Calculated properties

We ran HISS on the neutral Vac_Si defect in LuAlSi (space group No. 63) (36-atom host supercell) and found that its DOS within ~0.4 eV of E_F is 0.238 states/eV per atom.
When the (100) face of SrCuSF (space group No. 129) (17.5 Å thick) is calculated with GGA-PBEsol, the computed bandgap energy is 1.6 eV. In the lab, bulk SrCuSF (P4/nmm) shows a band gap of 3.1 eV.
We ran r²SCAN on the Sn_Al defect (site 2 of 7) in Hf₅Al₁₁ (space group No. 99) (substitution level 1/22) and found that its cell parameter a is 4.066 Å, its cell parameter along the c axis is 16.99 Å, its average distance from the impurity site to the 12 nearest atoms is 2.955 Å and its relative change in volume per atom is 1.416 %.
We ran WC on the (11-20) surface of CdHgZnTe3 (space group P3m1) (9.0 Å film) and found that its ionization energy is 5.2 eV.
When ordered BaMgSi₀.₅Ge₀.₅ (space group No. 26) is calculated with r²SCAN (remark: doubtful), the b-axis length is 8.555 Å and the cell parameter along the c axis is 8.223 Å.
When the Zn_Mg defect in Mg₂TaPd₉ (space group No. 123) (substitution level 1/8) is calculated with r²SCAN, the DOS within ~0.4 eV of E_F is 0.651 states/eV per atom.
When ordered ZnS₀.₄Se₀.₂Te₀.₄ (space group No. 8) is calculated with PET-MAD-S 1.6 (machine-learned potential) (remark: without LO-TO splitting), the highest Γ-point phonon frequency is 304 1/cm.
When CdNiC₂O₆ (space group No. 148) is calculated with GGA-PBEsol, the max. atomic spin moment m_s is 1.595 Bohr magnetons.
When the (010) surface of HfSiC2 (space group Pmc21) (6.2 Å film) is calculated with revTPSS (remark: doubtful: it includes the strain energy of another functional's geometry), the γ_surf is 2.1 J/m^2.
We ran HSE on the (100) face of FeRhCo₂ (space group No. 119) (3.6 Å thick) and found that its computed bandgap energy is 0.0 eV.
When Sc₄TiIn₅ (space group No. 123) is calculated with r²SCAN (remark: doubtful), the spin polarisation in the vicinity of the Fermi level is 27.19 %.
When the (010) face of Sc₆Ge₂PTe₃ (space group No. 12) (5.9 Å thick) is calculated with HSE, the computed bandgap energy is 0.0 eV.
We ran HSE on Sc₄PdIn₃ (space group No. 123) and found that its bulk modulus K is 78 GPa.
We ran TASK on the (101) face of MgLa₃Y₂ (space group No. 123) (10.6 Å thick) and found that its WF is 2.6 eV.
When Hf substituting for Zr in ZrS (space group I41md) (1 in 18) is calculated with r²SCAN, the ΔE_sub is 0.4 eV.
When a two-dimensional (2D) nanosheet of ordered GeSe₀.₃₇₅S₀.₁₂₅Te₀.₅ is calculated with r²SCAN (remark: doubtful), the ionization energy is 4.2 eV.
When the Cu_Rh defect in RhInBi (space group No. 216) (substitution level 1/8) is calculated with PET-OMat-S (machine-learned potential), the ΔE_sub is 0.6 eV.
When the Sn_Al defect (site 2 of 2) in Ti₄CuAl₃ (space group No. 123) (substitution level 1/12) is calculated with r²SCAN, the ΔE_sub is 0.3 eV.
When the (010) face of BaAg₂VS₄ (space group No. 23) (3.5 Å thick) is calculated with GGA-PBEsol, the γ_surf is 0.3 J/m^2.
When a neutral Cu-on-Co antisite in TaCo2Cu (space group P4/mmm) (32-atom cell) is calculated with HSE, the DOS within ~0.4 eV of E_F is 0.309 states/eV per atom.
When the (101̄1) face of TaCo₆Si₆ (space group No. 191) (3.6 Å thick) is calculated with GGA-PBEsol, the γ_surf is 2.4 J/m^2.
When Hf₆MnVN₂ (space group No. 38) is calculated with SevenNet-0 (machine-learned potential), the bulk modulus K is 136 GPa.
We ran r²SCAN on the Ag_Cu defect in V₂PdCu (space group No. 123) (substitution level 1/8) and found that its ΔE_sub is 0.9 eV.
When the (10-11) surface of ZrTa2Ir2Ga2 (space group R-3m) (11.1 Å film) is calculated with OFR2, the WF is 4.6 eV.
When the neutral Cᵢ defect in Ca₂Ir₃ZnGa₄ (space group No. 115) (30-atom host supercell) is calculated with TASK, the DOS within ~0.4 eV of E_F is 0.382 states/eV per atom.
When the (112̄0) face of NiCu₃Al (space group No. 160) (9.1 Å thick) is calculated with r²SCAN, the magnetic moment per atom is 0.1 μ_B/atom.
We ran rev-vdW-DF2 on the Tl_Ga defect in VGa₂Al₈ (space group No. 2) (substitution level 1/6) (remark: doubtful: it includes the strain energy of another functional's geometry) and found that its ΔE_sub is 1.2 eV.
When the Sn_Sb defect in La₃Mn₂Sb₃O₁₄ (space group No. 166) (substitution level 1/6) is calculated with DFT-LDA, the net spin magnetization integrated over the cell is 19 Bohr magnetons and the max. atomic spin moment m_s is 4.776 Bohr magnetons.
We ran TASK on GaAlS3 (space group Cmc21) (remark: doubtful) and found that its CBM effective mass is 0.46 m₀.
When the (101) face of IrCo₄ (space group No. 87) (8.9 Å thick) is calculated with GGA-PBEsol, the γ_surf is 2.9 J/m^2.
We ran HSE on Bi substituting for Ir in alpha-Li2IrO3 (space group C2/m) (1 in 6) (remark: doubtful: it includes the strain energy of another functional's geometry) and found that its ΔE_sub is 0.1 eV.
We ran r2SCAN+D3(BJ)-ATM on Mg₃Y₂ (space group No. 123) and found that its DOS within ~0.2 eV of E_F is 0.764 states/eV per atom.